DFT results

Calculations on ordered SnS$_{0.25}$Se$_{0.5}$Te$_{0.25}$ (space group R3m, no. 160) with PET-MAD-S 1.6 (machine-learned potential) yield a VRH shear modulus G of 15.67 GPa, an aggregate Young's modulus Y (VRH) of 39.79 GPa, an elastic constant C$_{11}$ of 69.93 GPa, an elastic constant C$_{12}$ of 22.47 GPa, an elastic constant C$_{13}$ of 23.17 GPa and an elastic constant C$_{33}$ of 24.11 GPa.
Calculations on Co$_3$Rh$_5$ (space group P4/mmm, no. 123) with PET-OMat-S (machine-learned potential) yield a VRH shear modulus G of 119.4 GPa, an aggregate Young's modulus Y (VRH) of 269.4 GPa, an elastic constant C$_{11}$ of 295.2 GPa, an elastic constant C$_{12}$ of -18.78 GPa, an elastic constant C$_{13}$ of 76.24 GPa and an elastic constant C$_{33}$ of 229.3 GPa.
With PET-OMat-S (machine-learned potential), we obtain for AuNiF$_6$ (space group P3, no. 143) a VRH shear modulus G of 17.14 GPa, an aggregate Young's modulus Y (VRH) of 41.08 GPa, a highest Γ-point phonon frequency of the simulation cell of 533.4 cm⁻¹, a ΔE relative to the R$\bar{3}$ configuration of 21.15 meV atom⁻¹, a ν$_H$ of 0.198 and a v$_L$ (polycrystal) of 2.868 km s⁻¹.
Calculations on downeyite (SeO$_2$) with rev-vdW-DF2 yield a VRH shear modulus G of 8.87 GPa, an aggregate Young's modulus Y (VRH) of 24.06 GPa, an elastic constant C$_{11}$ of 35.93 GPa, an elastic constant C$_{12}$ of 24.20 GPa and an elastic constant C$_{13}$ of 5.07 GPa.
With SevenNet-l3i5 (machine-learned potential), we obtain for W$_2$NbGe$_2$ (space group P4/mbm, no. 127) a VRH shear modulus G of 69.75 GPa, an aggregate Young's modulus Y (VRH) of 188.5 GPa, an elastic constant C$_{11}$ of 310.4 GPa, an elastic constant C$_{12}$ of 159.5 GPa, an elastic constant C$_{13}$ of 168.7 GPa and an elastic constant C$_{33}$ of 288.3 GPa.
Calculations on Y$_{12}$InSn$_3$ (space group P4/mmm, no. 123) with SevenNet-0 (machine-learned potential) yield a VRH shear modulus G of 11.11 GPa, an aggregate Young's modulus Y (VRH) of 31.08 GPa, an elastic constant C$_{11}$ of 64.49 GPa, an elastic constant C$_{12}$ of 49.30 GPa, an elastic constant C$_{13}$ of 45.40 GPa and an elastic constant C$_{33}$ of 54.35 GPa.
With SevenNet-l3i5 (machine-learned potential), we obtain for BaSrCuP$_2$ (space group Cmc2$_1$, no. 36) a VRH shear modulus G of 20.58 GPa, an aggregate Young's modulus Y (VRH) of 52.64 GPa, a ν$_H$ of 0.279, a v$_L$ (polycrystal) of 3.966 km s⁻¹, a transverse elastic wave velocity in the polycrystal of 2.197 km s⁻¹ and a Θ$_D$ (elastic) of 242.0 K.
With DFT-PBEsol, we obtain for L12 AgCu$_3$ (on the lattice of PdCu3) a VRH shear modulus G of 60.13 GPa, an aggregate Young's modulus Y (VRH) of 163.0 GPa, an elastic constant C$_{11}$ of 229.0 GPa, an elastic constant C$_{12}$ of 166.5 GPa, an elastic constant C$_{44}$ of 93.01 GPa and a ν$_H$ of 0.355.
With DFT (LDA), we obtain for cubic CsPbCl$_3$ (space group Pm$\bar{3}$m, no. 221) a VRH shear modulus G of 11.31 GPa, an aggregate Young's modulus Y (VRH) of 30.24 GPa, an elastic constant C$_{11}$ of 74.77 GPa, an elastic constant C$_{12}$ of 8.76 GPa, an elastic constant C$_{44}$ of 4.43 GPa and a ν$_H$ of 0.336. As measured, CsPbCl3 (Pm-3m) has a shear modulus of 5.67 GPa (cubic perovskite, 323 K, Hill average of single-crystal constants, pulse ultrasonic elastic constants), a C44 of 5.04 GPa (by ultrasound) and a Poisson's ratio of 0.373 (cubic perovskite, 323 K, Hill average of single-crystal constants, pulse ultrasonic elastic constants).
Calculations on ordered Ti$_2$In$_{0.5}$Ga$_{0.5}$ (space group C2/m, no. 12) with SevenNet-0 (machine-learned potential) (remark: doubtful: it relaxed to a cell whose proportions differ from the given one's by over 8%) yield a VRH shear modulus G of 17.85 GPa, an aggregate Young's modulus Y (VRH) of 50.62 GPa, a ν$_H$ of 0.418, a v$_L$ (polycrystal) of 4.624 km s⁻¹, a transverse elastic wave velocity in the polycrystal of 1.736 km s⁻¹ and a Θ$_D$ (elastic) of 225.6 K.
With PET-OMat-S+D3(BJ) (machine-learned potential), we obtain for Bi$_3$InS$_6$ (space group R$\bar{3}$m, no. 166) (R-3m order with 17% unlike pairs) a VRH shear modulus G of 14.75 GPa, an aggregate Young's modulus Y (VRH) of 38.95 GPa, a highest Γ-point phonon frequency of the simulation cell of 276.6 cm⁻¹, a ΔE relative to the R3m configuration of -0.273 meV atom⁻¹ and a ν$_H$ of 0.320.
Calculations on CoAg$_6$Cu$_5$ (space group Immm, no. 71) with EAM (force field) yield a VRH shear modulus G of 36.70 GPa, an aggregate Young's modulus Y (VRH) of 99.90 GPa, a ν$_H$ of 0.361, a v$_L$ (polycrystal) of 4.198 km s⁻¹, a transverse elastic wave velocity in the polycrystal of 1.958 km s⁻¹ and a Θ$_D$ (elastic) of 267.3 K.